| Crystal | Symmetry | System | Functional | Remark | Computed minimum direct energy gap [eV] | experiment |
|---|---|---|---|---|---|---|
| HgZn2Sn3P6 | P-4m2, #115 | biaxially strained by +3% in the (001) plane, cell otherwise fixed | HSE06 | - | 0.458 | - |
| Li2PtO2 | Immm, #71 | - | PBEsol | - | 1.909 | - |
| LuCuSbI | P3m1, #156 | - | PBEsol | doubtful: the gap is so narrow that the bands may be crossed or inverted | 0.068 | - |
| cubic perovskite LaGaO3 | - | under 2 GPa | WC | - | 3.586 | LaGaO3 (Pnma) at ambient pressure: band gap = 4.4 eV |
| cubic Rb3Bi | - | - | PBE | doubtful: the gap is so narrow that the bands may be crossed or inverted | 0.209 | - |
| HfSiC2 | P6_3mc, #186 | - | HSE06@PBE | - | 1.927 | - |
| AlSb | F-43m | +2% biaxial strain in the (111) plane | HSE06@PBE | - | 1.761 | unstrained AlSb (zincblende, F-43m): smallest direct gap = 2.22 eV (298 K, electroreflectance) |
| Ga5AlN6 | Cm, #8 | (001)-plane biaxial strain: +1.6% | HSE06@PBE | - | 3.330 | - |
| AlTaO4 | Cmmm | - | HSE06 | - | 3.410 | - |
| ZrSe2 | - | 2D sheet, constrained to the PtSe2 lattice | HSE06 | - | 1.832 | - |
| W2SSe3 | P3m1, #156 | - | HSE06@PBE | - | 1.873 | - |
| AgCoO2 | R-3m, #166 | - | PBE+U | - | 2.257 | - |